Simulation summary

[HSE] Ag2CaSiSe4 (space group I-42m): net spin moment = 0.00 μB per atom
[GGA-PBE] U3N2Po2 (space group I4/mmm): E_f = -0.88 eV/atom
[r²SCAN] PtTaS2 (space group P6_3/mmc): net spin moment = 0.00 μB per atom
[GGA-PBE] SmAgSn (space group P63mc): theoretical density = 8.35 g/cm3, E_compound − E_competing phases = -73 meV/atom, N(E_F) = 0.16 per eV per atom
[r²SCAN] NaY3Zn2Bi4 (space group P6_3/mmc): theoretical density = 7.53 g/cm3, E_compound − E_competing phases = 67 meV/atom, E_coh per atom = 3.25 eV/atom, N(E_F) = 0.13 per eV per atom
[HSEsol] Cu2SnS3 (space group Cc): E_f = -0.46 eV/atom [experiment: formation enthalpy = -263.8 kJ/mol, or -0.4557 eV/atom (powder, measured enthalpy of 2CuS + SnS reaction)]
[r²SCAN+U] Ba2MnRuO6 (space group I4/mmm): maximum local magnetic moment = 3.29 Bohr magnetons, magnetisation μ_0M = 0.00 T, magnitude of the spin polarisation P at the Fermi energy = 0.0 %, E(lowest non-FM order) − E(FM) = -113 meV per magnetic atom
[r²SCAN+rVV10] NbOI3 (space group P-421m): V/N = 31.2 Å³/atom